Simulation summary

chalcopyrite AgAlS<sub>2</sub> [I-42d], (110)-oriented surface, 9.9 Å slab | PW91 | E<sub>vac</sub> − E<sub>VBM</sub>: 6.15 eV
Mg<sub>5</sub>In [P-62m] | PBEsol | V/N: 22.3 Å³/atom
PtS<sub>2</sub> [P-3m1], freestanding sheet, layer count 1 | PBE | CBM depth below vacuum: 4.49 eV
WC-type NbN, substitutional tantalum impurity at the niobium site, 1 out of 18 | PET-MAD-S 1.6 (machine-learned potential) | ΔE<sub>sub</sub>: -0.03 eV
HfTiO<sub>4</sub> [P2<sub>1</sub>], (100)-oriented surface, 9.7 Å slab | MACE-MPA-0 (machine-learned potential) | specific surface energy: 1.07 J m⁻²
Sn3SiGe2 [Imm2] | rSCAN | DOS near E<sub>F</sub> (about ±0.4 eV): 0.083 states/eV per atom
Ni5Li4Ga [P4/m], (110) surface, 13.2 Å film | PBE | DOS near E<sub>F</sub> (about ±0.2 eV): 0.638 states/eV per atom
TiNbB2 [Amm2], (010) surface, 6.5 Å film | PBEsol | electron work function: 3.96 eV
Cu2ZnSnS4 [I-4] | r2SCAN | calculated largest energy gap near the Fermi level: 0.500 eV | calculated highest occupied to lowest unoccupied eigenvalue gap: 0.356 eV
orthorhombic Ag<sub>2</sub>SO<sub>4</sub> [Fddd], (010)-oriented surface, 8.5 Å slab | HSE06@PBE | calculated bandgap: 3.05 eV; vs measured: bulk Ag2SO4 (orthorhombic, Fddd): band gap = 3.86 eV (powder, 300 K, UV-vis-NIR diffuse reflectance)
HgZnSe<sub>2</sub> [P3m1] | PBE (remark: doubtful: the gap is so narrow that the bands may be crossed or inverted) | calculated direct band gap: 0.069 eV
Ga<sub>6</sub>NP<sub>2</sub>As<sub>3</sub> [Cm], neutral phosphorus-on-arsenic antisite defect (site 1 of 3), periodic cell with 36 atoms | HSE06 (remark: doubtful: the step to a band edge, which was taken from another method's bands, may not hold here) | calculated highest occupied to lowest unoccupied eigenvalue gap: 0.188 eV
WGeSi [Cmcm], (001)-oriented surface, 11.6 Å slab | PBE | specific surface energy: 1.91 J m⁻²
CeHfN2 [P4/mmm] | PBEsol | calculated bandgap: 0.00 eV
Zr4CN3 [C2/m], neutral Zr vacancy (next to 2 C and 4 N), 32-atom cell | PBEsol | DOS near E<sub>F</sub> (about ±0.4 eV): 0.272 states/eV per atom
MgZn<sub>2</sub>Te<sub>3</sub> [Imm2] | PBEsol | E<sub>form</sub>: -0.53 eV/atom
Ga<sub>3</sub>YN<sub>4</sub> [P3m1] | PBEsol | a-axis lattice constant: 3.307 Å | c-axis lattice parameter: 10.86 Å
A15 Nb<sub>3</sub>Ga [Pm-3n], substitutional indium impurity at the gallium site, 1 out of 8 | r2SCAN (remark: doubtful: it includes the strain energy of another functional's geometry) | ΔE<sub>sub</sub>: 0.74 eV
PtCoNi<sub>6</sub> [P4/mmm] | PET-OMat-S (machine-learned potential) | V/N: 11.5 Å³/atom
Ca<sub>3</sub>VCAs<sub>2</sub> [P-6m2], substitutional tantalum impurity at the vanadium site, 1 out of 4 | PBEsol | DOS near E<sub>F</sub> (about ±0.4 eV): 0.663 states/eV per atom | spin polarization P close to the Fermi level: 13.26 % | net spin magnetic moment per cell: 6.93 μB | largest local spin magnetic moment μ<sub>spin</sub>: 1.734 μB
CoNi<sub>2</sub>Si<sub>6</sub> [P-3m1], (10-10)-oriented surface, 13.0 Å slab | LDA | DOS near E<sub>F</sub> (about ±0.2 eV): 0.307 states/eV per atom
Na<sub>2</sub>LiSc<sub>3</sub>N<sub>3</sub>Cl<sub>3</sub> [Cm] | PBEsol | S-wave velocity of the polycrystalline material: 3.653 km s⁻¹ | Debye temperature Θ<sub>D</sub> from the average sound velocity: 485.5 K
4H-SnS2 [P63mc] | r2SCAN+rVV10 (remark: doubtful: it includes the strain energy of another functional's geometry) | E<sub>form</sub>: -0.58 eV/atom; vs measured: SnS2 (P-3m1): formation enthalpy = -167 kJ/mol (298 K)
Al<sub>7</sub>Ga<sub>2</sub>P<sub>3</sub>As<sub>6</sub> [Cm] | PBEsol | average distance between Ga and its 4 nearest neighbours: 2.417 Å | average distance between Al and its 4 nearest neighbours: 2.430 Å